DFT results

Crystal & Space group & Case & Functional & Remark & Result & experiment \\
\hline
(001)-oriented NbGaF$_6$ surface & Fm-3m & 4.5 Å thick layer & DFT-PBEsol & - & average nearest-neighbor distance 1.987 Å; slab thickness d between the centres of the outermost atoms 3.753 Å; shortest interatomic distance 1.877 Å & - \\
Zr$_2$VNi$_3$ & R-3m & neutral vacancy on the zirconium sublattice, supercell of 24 atoms & DFT (r2SCAN) & - & average outward relaxation of the first-neighbor shell around the defect -0.070 Å; maximum host-atom displacement 1.204 Å & - \\
(110)-oriented LaY$_3$Ag$_2$ surface & P4/mmm & 7.6 Å thick layer & DFT-PBEsol & - & DOS within ~0.2 eV of E$_F$ 1.258 states/eV per atom & - \\
(100)-oriented BaZn$_3$Ga surface & I4mm & 6.7 Å thick layer & DFT (r2SCAN) & doubtful & DOS within ~0.2 eV of E$_F$ 0.610 states/eV per atom & - \\
InGa4AsSb4 & Cm & (010) surface, 4.3 Å film & HISS & - & CBM depth below vacuum 3.7 eV & - \\
ivsite (Na$_3$HS$_2$O$_8$) & - & - & hybrid DFT (HSE06) & - & length of lattice vector a 8.705 Å; b 9.686 Å; c 9.199 Å; ∠(a, c) of the conventional cell 108.6 ° & a = 8.648, b = 9.648, c = 9.143 Å (X-ray diffraction, on the paper's own axes) \\
Sr$_2$ZnNBi & P2$_1$/m & - & HISS & - & calculated band gap 1.0 eV & - \\
LaTl5Te4 & C2/m & - & PET-MAD-S 1.6 (machine-learned potential) & - & min. optical phonon freq. at Γ (imag. as negative) 22.15 cm-1 & - \\
(110)-oriented CrMn$_2$Si surface & Fm-3m & 3.9 Å thick layer & PBEsol+DMFT & - & calculated band gap 0.0 eV & - \\
(001)-oriented MgYRh surface & Pnma & 12.7 Å thick layer & DFT-PBEsol & - & work function Φ 3.2 eV & - \\
HgZn$_2$SSe$_2$ & Cm & selenium-site arsenic (next to 2 Hg and 2 Zn), 1/12 substitution & DFT-PBEsol & - & calculated largest spacing between adjacent energy levels near the Fermi level 0.294 eV; calculated E$_{gap}$ (HOMO-LUMO) 0.000 eV & - \\
Al$_2$AsN & Cm & - & DFT (LDA) & doubtful: it includes the strain energy of another functional's geometry & ΔH$_f$ -0.9 eV/atom & - \\
(110)-oriented MoMnIrSi surface & F-43m & 4.2 Å thick layer & DFT (r2SCAN) & doubtful & work function Φ 4.6 eV & - \\
Sc$_2$SbAsO$_6$ & Pm & - & DFT (LDA) & doubtful: it includes the strain energy of another functional's geometry & mixing enthalpy with respect to R3m ScAsO$_3$ and R3m ScSbO$_3$ 2.800 meV atom⁻¹ & - \\
LaYBiSc$_3$O$_9$ & Cm & - & DFT (LDA) & doubtful & directionally averaged hole effective mass (harmonic mean) 2.704 m_e & - \\
TaWS$_2$Se$_2$ & P3m1 & neutral vacancy on the tantalum sublattice, 24-atom host supercell, chemical potentials taken from the elemental phases & rev-vdW-DF2 & - & formation energy 4.1 eV & - \\